DFT results

iron platinum (space group Pm-3m) was studied in PBEsol (remark: not the ground state), where its total magnetic moment per atom equals 1.72 μB per atom. Experiment gives FePt (P4/mmm) a saturation moment per atom of 1.7 μB (magnetization).

Within PBE+U, VAsO5 (space group P21/c) is found to have a total magnetic moment per atom of 0.00 μB per atom.

Within PBE, MnFeCoPd (space group Amm2) ((001)-plane biaxial strain: -3%) is found to have a total magnetic moment per atom of 2.14 μB per atom.

Within SCAN, Cs2MnTe2 (space group Ibam) is found to have a total magnetic moment per atom of 1.00 μB per atom.

V3Co2NiSi3 (space group P3m1) was studied in r2SCAN, where its total magnetic moment per atom equals 0.11 μB per atom.

Within r2SCAN, Rh3Co3Al2 (space group P-6m2) is found to have a total magnetic moment per atom of 0.88 μB per atom.

CuZnSn2O6 (space group R3) (P = 4 GPa) was studied in PBE+D3, where its total magnetic moment per atom equals 0.10 μB per atom.

MnGeO4 (space group Cmmm) was studied in r2SCAN (remark: not the ground state), where its total magnetic moment per atom equals 0.50 μB per atom.

Within PBE, RuCoMnNi (space group Pmmm) (remark: doubtful) is found to have a total magnetic moment per atom of 0.66 μB per atom.

Within PBE+U, EuLaB12 (space group P4/mmm) is found to have a total magnetic moment per atom of 0.50 μB per atom.

Gd2AuSn4 (space group P-4m2) (+2.4% uniaxial strain along [100], other dimensions held) was studied in PBEsol, where its total magnetic moment per atom equals 2.01 μB per atom.

Cu4Ga2O7 (space group P63/mmc) was studied in PBEsol, where its total magnetic moment per atom equals 0.22 μB per atom.

Within LDA, vanadium monotelluride (space group Cmcm) is found to have a total magnetic moment per atom of 0.00 μB per atom.

MnFeCoSn (space group F-43m) (-2.25% uniaxial strain parallel to [110]) was studied in PBEsol, where its total magnetic moment per atom equals 1.03 μB per atom. Experimentally, unstrained MnFeCoSn (F-43m) has a saturation moment per atom of 1.025 μB (5 K, SQUID-VSM magnetometry).

B2 GdMg (space group Pm-3m) was studied in r2SCAN, where its total magnetic moment per atom equals 3.96 μB per atom. As measured, it has a net moment of 2.5 μB/atom (roughly, the net moment of a canted state, at a low temperature, by magnetisation measurements).

MnFe3 (space group C2/m) (+3% uniaxial strain parallel to [001]) was studied in RPBE, where its total magnetic moment per atom equals 0.00 μB per atom.

Within PBEsol, potassium cobalt fluoride (space group P4/mmm) (P = 1.5 GPa) is found to have a total magnetic moment per atom of 0.00 μB per atom.

LiCr3O8 (space group Pnnm) (+1% uniaxial strain parallel to [001]) was studied in r2SCAN (remark: not the ground state), where its total magnetic moment per atom equals 0.25 μB per atom.

Within rSCAN, VReS3Se (space group P3m1) (with the lattice vectors of MoReS3Se) is found to have a total magnetic moment per atom of 0.24 μB per atom.

spinel nickel germanate (moments aligned ferromagnetically) was studied in mBJ, where its total magnetic moment per atom equals 0.57 μB per atom.

elpasolite Rb2KVF6 was studied in HSE03, where its total magnetic moment per atom equals 0.20 μB per atom.

Within HSEsol, Cs3V2CrF12 (space group Amm2) is found to have a total magnetic moment per atom of 0.39 μB per atom.

Within PBE, Fe5Co4Pd (space group P4/mmm) ((001)-plane biaxial strain: -2%) is found to have a total magnetic moment per atom of 2.09 μB per atom.

ScTiCu2 (space group P4/mmm) ((001)-plane biaxial strain: -3.6%) was studied in r2SCAN, where its total magnetic moment per atom equals 0.20 μB per atom.

CoCu (space group P-6m2) (-0.8% uniaxial strain along [11-20]) was studied in PBEsol, where its total magnetic moment per atom equals 0.83 μB per atom.

CuNiF4 (space group Cmmm) was studied in PBE (remark: doubtful), where its total magnetic moment per atom equals 0.17 μB per atom.

BaVO2S (space group P4/mmm) was studied in PBEsol, where its total magnetic moment per atom equals 0.07 μB per atom.

MnFeNi6 (space group Cmmm) ((001)-plane biaxial strain: +3%) was studied in LDA, where its total magnetic moment per atom equals 1.16 μB per atom.

Within PBE, Sr2MnRePb4 (space group I-4m2) is found to have a total magnetic moment per atom of 0.45 μB per atom.

KLaRu2O6 (space group P4/mmm) was studied in PBE (remark: doubtful), where its total magnetic moment per atom equals 0.08 μB per atom.

Within PBE, MnPTe3 (space group R-3) is found to have a total magnetic moment per atom of 0.35 μB per atom.

Within PBEsol, LiNbO3-type InFeO3 (space group R3c) (-1% biaxial strain in the (11-20) plane) (remark: not the ground state) is found to have a total magnetic moment per atom of 0.59 μB per atom.